Calculated properties

anti-K2NiF4-type Ba₄Sb₂O; HSE06+SOC; intrinsic a-axis thermopower at 600 K: -86 μV K⁻¹; intrinsic a-axis thermopower at 900 K: -110 μV K⁻¹; S_c (undoped, 600 K): -719 μV K⁻¹; S_c (undoped, 900 K): -512 μV K⁻¹
paralstonite Ba₀.₅Ca₀.₅CO₃; r2SCAN (remark: without LO-TO splitting); highest optical phonon frequency at Γ: 1516 cm⁻¹ [measured: Ba0.5Ca0.5CO3 (P21/m): highest zone-centre phonon = 1511 cm⁻¹ (295 K, Raman scattering)]
VSbO₂F₆ [P1̄], electrons; HSE06+SOC (remark: The electrons are so heavy that they may hop rather than move in bands, which the calculation assumes); Seebeck coefficient at 600 K and a carrier concentration of 1e+18 cm⁻³: -783 μV K⁻¹; Seebeck coefficient at 600 K and a carrier concentration of 1e+19 cm⁻³: -585 μV K⁻¹; Seebeck coefficient at 600 K and a carrier concentration of 1e+20 cm⁻³: -386 μV K⁻¹; Seebeck coefficient at 600 K and a carrier concentration of 1e+21 cm⁻³: -180 μV K⁻¹
Li3AuO3 [P42/mnm], holes; r²SCAN+SOC; Seebeck coefficient at 600 K and a carrier concentration of 1e+18 cm⁻³: 759 μV K⁻¹; Seebeck coefficient at 600 K and a carrier concentration of 1e+19 cm⁻³: 561 μV K⁻¹; Seebeck coefficient at 600 K and a carrier concentration of 1e+20 cm⁻³: 363 μV K⁻¹; Seebeck coefficient at 600 K and a carrier concentration of 1e+21 cm⁻³: 172 μV K⁻¹